perovskite KMgF3: calculated and measured properties

Density. Calculations give 3.21 g/cm³ with r²SCAN+rVV10, 3.11 g/cm³ with HSE06, 3.153 g/cm³ with PBEsol, 3.23 g/cm³ with r²SCAN0, 3.17 g/cm³ with r²SCAN, 3.1 g/cm³ with rev-vdW-DF2 and 3.35 g/cm³ with LDA. Experiment gives 3.15 g/cm³ (perovskite) and 3.2 g/cm³.

Grüneisen parameter at 300 K. Calculations give 1.45 with r²SCAN, quasi-harmonic to first order, 1.43 with PET-OMAD-S (machine-learned potential), 1.44 with a learned potential, quasi-harmonic to first order, on a structure that the potential relaxed and DFT didn't, 1.436 with PBEsol, 1.49 with PBEsol, quasi-harmonic to first order, 1.441 with PBE and 1.445 with LDA. In the lab it is 1.6 and 1.83 (thermodynamic, from αK_T/ρC_V).

C11. Calculations give 136 GPa with PBE0, 166 GPa with LAK, 139 GPa with rVV10, 140.5 GPa with PBEsol, 122.5 GPa with PBE, 135 GPa with HSE06, 154.2 GPa with r²SCAN, 172.3 GPa with LDA, 123 GPa with revPBE+D3, 115 GPa with BEEF-vdW, 136.8 GPa with PBE+D3(BJ), 116 GPa with BLYP, 139 GPa with optB88-vdW and 157 GPa with r²SCAN+rVV10. Measurements give 138.5 GPa (298 K, ultrasonic pulse superposition) and 138 GPa.